Calculated properties

Formula & Space group & Case & measured & Theory & Remark & Result \\
\hline
YBCO (YBa2Cu3O7) & - & +2% uniaxial strain along [100] & unstrained YBa2Cu3O7 (Pmmm): volume 13.25 Å³/atom (diffraction) & r2SCAN & - & volume per atom 13.3 Å³/atom \\
hexagonal TiO$_{2}$ & P6$_{4}$22, #181 & -3% biaxial (0001) strain at constant perpendicular cell length & unstrained TiO2 (anatase, I41/amd): electron mass 1 m_e (single crystal) & PBEsol & - & effective mass of electrons 1.21 m_e \\
tetragonal Ga$_{5}$P$_{4}$As & I$\bar{4}$, #82 & - & GaP0.8As0.2 (alloy, F-43m): smallest direct gap 2.44 eV (polycrystal, 1e+17 carriers per cm³, 300 K, electroreflectance) & r2SCAN & - & computed minimum direct energy gap 2.073 eV \\
orthorhombic TiZrHf$_{2}$O$_{8}$ & Cmm2, #35 & uniaxially strained by -3% along [100] & - & PBE & - & a-axis length 6.595 Å; length of lattice vector b 6.806 Å; cell length c 6.432 Å; calculated density 7.178 g/cm³; avg. NN distance r$_{NN}$ 2.011 Å; shortest Hf–neighbor distance in the first coordination shell 2.023 Å \\
orthorhombic SnMgO$_{2}$ & Pmm2, #25 & Pmm2-ordered, unlike-pair fraction 75% & - & LDA & - & volume per atom 16.0 Å³/atom \\
HfWO4 & P4/mmm & - & - & SevenNet-0 (machine-learned potential) & - & incompressibility 200 GPa \\
CaCuO2 & P4/mmm & - & - & PW91 & - & formation energy from the elements -1.87 eV/atom \\
cubic CeOS & F$\bar{4}$3m, #216 & - & - & PBE & - & a-axis length 6.110 Å; calculated density 5.479 g/cm³; avg. NN distance r$_{NN}$ 2.646 Å \\
MnFeTe2 & - & sheet, -1% uniaxial strain in its plane, at right angles to a shortest lattice vector & - & PBE & - & electronic density of states near the Fermi level (within about 0.2 eV) 0.606 states/eV per atom; spin polarization P close to the Fermi level 52.12 %; largest local spin magnetic moment μ$_{spin}$ 2.005 Bohr magnetons \\
HfSSe & - & sheet, +2.4% biaxial strain in its plane & - & PW91 & without LO-TO splitting & highest optical phonon frequency at Γ 286 1/cm \\
VSSe & - & isolated sheet, both in-plane lattice constants changed by +0.5% & - & HSE06 & - & largest local spin magnetic moment μ$_{spin}$ 1.240 Bohr magnetons \\
B2 TiRu & Pm-3m & - & - & PBE & without LO-TO splitting & highest optical phonon frequency at Γ 219 1/cm \\